Compound & Symmetry & System & Functional & Remark & Calculated E_gap [eV] & measured \\
\hline
SrTe2 & C2/c & - & GLLB-SC & - & 0.73 & - \\
KNa4CuO2Se & P4/mmm & +3% uniaxial strain parallel to [001] & HSE06 & - & 2.69 & - \\
KLi2Bi & Pmmn & - & PBEsol & - & 0.31 & - \\
ordered Zr2As0.5P0.5 & Imma & - & PBEsol & - & 0.00 & - \\
In6GaAs3Sb4 & Cm & at 1 GPa & r2SCAN+SOC & doubtful: so small a gap may close between the k-points & 0.03 & - \\
monoclinic As2Se3 & - & +2.25% biaxial (010) strain at constant perpendicular cell length & HSE12 & - & 2.41 & unstrained As2Se3 (monoclinic, P21/c): optical gap = 2.0 eV (single crystal, 10 K, direct-transition fit to absorption edge) \\
Sr2AgAu4Sb3 & P-4m2 & - & optB88-vdW & - & 0.00 & - \\
K2CdBr2Cl2 & C2/m & -1.5% (001) biaxial strain & DD-r2SCANH & - & 6.39 & - \\
YNiHgGe2 & I-4m2 & +2.25% (001) biaxial strain & HISS & - & 0.00 & - \\
B19 WIr & - & -0.75% (100) biaxial strain & HSE06 & - & 0.00 & - \\
LaYCu2 & Amm2 & in the LaYPd2 lattice & HSE06 & - & 0.00 & - \\
LaPd2Al3 & P6/mmm & - & HSE06 & - & 0.00 & band gap = 0 eV (a metal, no gap) \\
Zr2TiNbGe2 & P-4m2 & - & PBEsol & - & 0.00 & - \\
TaNb2Rh3 & P4/mmm & - & HISS & - & 0.00 & - \\
CaZn2As2 & P-3m1 & -1% (0001) biaxial strain & PBEsol & - & 0.58 & - \\
B4PAsSb2 & Pmm2 & at 3 GPa & HSE06 & - & 0.87 & - \\
HfFe5 & F-43m & +1.2% uniaxial strain parallel to [110] & HSE06 & - & 0.00 & - \\
ZrSe & Cmcm & - & HSE12 & - & 0.00 & - \\
Ba3Be3AsP2H3 & R3 & - & GW (G₀W₀@HSE06) & - & 2.46 & - \\
Hf4AlC2As & P-6m2 & on the lattice of Hf4SnC2As & HSE06 & - & 0.00 & - \\
ordered AlP0.5Sb0.5 & R3m & at 2 gigapascals & PBE0-1/3 & - & 1.99 & - \\
PoGa2S4 & I4/m & - & HSE06 & - & 2.52 & - \\
NaScSe2 & P-3m1 & - & DSH & - & 2.74 & - \\
Zn2As2O7 & C2/m & at 15 gigapascals & LDA+U & - & 2.86 & - \\
KNaCdTe2 & I-4m2 & in the KNaHgTe2 lattice & evGW0@r2SCAN & - & 2.08 & - \\
Nb2CSi & Imm2 & - & r2SCAN+rVV10+SOC & - & 0.00 & - \\
InZr3 & I4/mmm & - & r2SCAN & - & 0.00 & - \\
Sn2HfSiO6 & R3 & -2% (0001) biaxial strain & evGW0@r2SCAN & - & 3.22 & - \\
PdAl2Se4 & I-42m & - & rMS-RPBEl & - & 0.00 & - \\
Sn3Ge8Pb & P3m1 & -2.25% biaxial strain in the (11-20) plane, other dimensions held & sX-LDA & - & 0.00 & - \\
NiAgIn4 & P4/mmm & at 6 gigapascals & BLYP & - & 0.00 & - \\
Ta2WGeSi5 & C2 & - & HSE06 & - & 0.00 & - \\